First-principles data

crystal, space group, system, method, remark, result, measured
monoclinic Li₄MoNiO₆, No. 5, -, DFT (PBE), -, largest atomic moment 1.52 μB; magnetisation 0.22 T; lead of parallel spins over the best other order -0.1 meV per magnetic atom, -
HfTi2N3Br3, Pmmn, "gap: HSE06, wavelength: 589, thickness: 500", DFT (PBE), -, calculated Kane energy of the transition across the least direct gap 0.00 eV, -
orthorhombic bismuth chloride, No. 62, "scheme: MBD-FI, parts: molecules", PBE+MBD-FI, -, volume in PBE+MBD-FI 28.16 Å³ per atom, BiCl3 (Pna21): volume = 27.58 Å³/atom (diffraction)
Li5OBr3, Imm2, -, DFT (PBE), -, formation energy -1.63 eV per atom, -
hexagonal PbPt₂Y, No. 194, -, r2SCAN meta-GGA, -, shear modulus 37 GPa; Young's modulus 101 GPa, -
tetragonal cesium bifluoride, -, -, DFT (PBE), -, density 3.66 g/cm³; energy above competing phases 8 meV/atom; cohesive energy 3.59 eV/atom, "density = 3.86 g/cm³ (tetragonal, 298 K)"
orthorhombic tantalum diselenide, No. 44, -, DFT (PBE), -, volume 21.8 Å³ per atom, TaSe2 (P63/mmc): volume = 21.67 Å³/atom (diffraction)
U3O8, P-62m, -, r2SCAN meta-GGA, -, shear modulus 40 GPa; Young's modulus 111 GPa, U3O8 (Amm2): Young's modulus = 172.2 GPa (293 K)
hexagonal CsNi₃Sn₅, No. 191, -, r2SCAN meta-GGA, -, magnetic moment 0.00 μB per atom, -
U2O3Cl4, C2/m, -, r2SCAN+rVV10, the magnetic order is undecided, largest atomic moment 0.87 μB; magnetisation 0.13 T; lead of parallel spins over the best other order 0.0 meV per magnetic atom, -
rhombohedral silver hexaselenohypodiphosphate, No. 148, -, HSE06 hybrid DFT, -, calculated least direct gap 1.51 eV, -
MnCu, P4/mmm, "double counting: fixed, kelvin: 600", PBEsol+DMFT at 600 K with a fixed double counting, -, "magnetic ions' share of the states at the poorer edge of the gap by DMFT, taken as 0 if there is no gap or a wide band sets it 0.0 %; mean lasting moment of the Mn atoms by DMFT 3.7 μB", -
cubic copper(II) sulfide, No. 225, -, DFT (PBE), -, calculated band gap 0.00 eV, -
P3O2F11, P1, no spin, r2SCAN+D4, -, formation energy -2.70 eV per atom, -
1144-type As₄CsFe₄Sr, -, -, r2SCAN meta-GGA, -, formation energy -0.50 eV per atom, -
rhombohedral ordered Hg₀.₅Cd₀.₅Te, No. 155, -, r2SCAN+rVV10, -, density 5.42 g/cm³; energy above competing phases 154 meV/atom; cohesive energy 1.95 eV/atom, -
rhombohedral CuGd₂NaS₄, No. 160, -, DFT (PBE), -, density 4.94 g/cm³; energy above competing phases 18 meV/atom; cohesive energy 4.64 eV/atom, -
monoclinic LaSSe, No. 14, -, GW (G₀W₀@r2SCAN), -, calculated band gap 0.51 eV, -
Sr3NiO5, I4/mcm, -, r2SCAN meta-GGA, -, magnetic moment 0.44 μB per atom, -
cubic dicalcium silicide, -, -, r2SCAN+rVV10, -, formation energy -0.54 eV per atom, "Ca2Si (Pnma): formation enthalpy = -168 kJ/mol, or -0.5804 eV/atom (powder, 298 K, Knudsen effusion mass spectrometry and microbalance)"
tetragonal H₆MnSrY, No. 129, -, DFT (PBE), -, magnetic moment 0.00 μB per atom, -
orthorhombic CaIn₂Pd, No. 63, -, DFT (PBE), -, calculated band gap 0.00 eV, -
scheelite-type lutetium orthovanadate, -, -, r2SCAN meta-GGA, -, formation energy -3.23 eV per atom, -
Na2FeO3, C2/m, "double counting: following, kelvin: 600", "PBEsol+DMFT at 600 K, paramagnetic", -, gap of the paramagnet by DMFT 0.6 eV; paramagnet's largest lasting local moment along one axis by DMFT 3.9 μB; largest instantaneous local moment along one axis by DMFT 3.98 μB, -
rhombohedral LiLu₂NaTe₄, No. 166, -, r2SCAN+rVV10, -, volume 28.7 Å³ per atom, -
tetragonal As₂CsMn₂Na, No. 129, -, r2SCAN meta-GGA, -, magnetic moment 0.00 μB per atom, -
Ba3In2S5Cl2, Imm2, -, HSE06 hybrid DFT, -, calculated least direct gap 2.56 eV, -
orthorhombic Mn₂O₄V, No. 74, -, r2SCAN+U, -, formation energy -2.23 eV per atom, -
cubic AgPd₂Sn, No. 225, -, the RPA on formation and cohesion (on PBEsol's orbitals), from white Sn, formation energy by the RPA -0.46 eV per atom, -
monoclinic BaFeO₆Si₂, No. 15, element: Fe, "PET-OMat, harmonic, on a structure that the potential relaxed and DFT didn't", -, "lowest optical phonon at Γ (negative if imaginary) by a learned potential 29 cm⁻¹; highest phonon at Γ without the LO shift by a learned potential 987 cm⁻¹; lowest phonon among the waves that double the cell (negative if imaginary) by a learned potential 21 cm⁻¹; most imaginary phonon (negative, or 0 if there is none) by a learned potential 0 cm⁻¹; top of the phonon spectrum by a learned potential 1085 cm⁻¹; mean phonon frequency by a learned potential 416 cm⁻¹", -
orthorhombic F₄NaTi, No. 43, -, r2SCAN+U, -, volume 13.1 Å³ per atom, F4NaTi (Pbcn): volume = 13.21 Å³/atom (diffraction)
AgMnF3, R-3, -, r2SCAN+U, -, density 4.97 g/cm³; energy above competing phases 56 meV/atom, -